DFT results

With PET-OMat-S (machine-learned potential), we obtain for cubic GaBa2SbS6 (Fm-3m) a lowest optical phonon at the zone centre (negative if imaginary) of -100.6 cm⁻¹.

Calculations on hexagonal ScBN2 (P-6m2) with vdW-DF yield a volume of 12 Å³ per atom.

With vdW-DF-cx, we obtain for trigonal RuMo (P-3m1) a density of states within about 0.2 eV of the Fermi level of 0.914 states/eV per atom and a mean Fermi velocity of 4.431 10⁵ m/s.

As measured, unstrained YLiCs2Cl6 (Fm-3m) has a volume of 28.82 Å³/atom (diffraction). With DFT (LDA), we obtain for elpasolite YLiCs2Cl6 (-0.8% [001] uniaxial strain) a volume of 26 Å³ per atom.

With EAM (force field), we obtain for cubic Co4MoTi (F-43m) a bulk modulus of 166 GPa.

Calculations on AlB3N4 (Amm2) (at 0.5 GPa) with rVV10 yield an electron effective mass of 0.87 electron masses.

With DFT-PBEsol, we obtain for trigonal SnIn6Au2 (P-3m1) (-2.4% (0001) biaxial strain) (remark: doubtful) a density of states within about 0.4 eV of the Fermi level of 0.346 states/eV per atom and an energy relative to the unstrained cell of 8.684 meV/atom.

Calculations on a 2D sheet of MoS2 (uniaxial ε = +2% along the shortest lattice translation) with DFT-r2SCAN yield an electron affinity of 4.5 eV.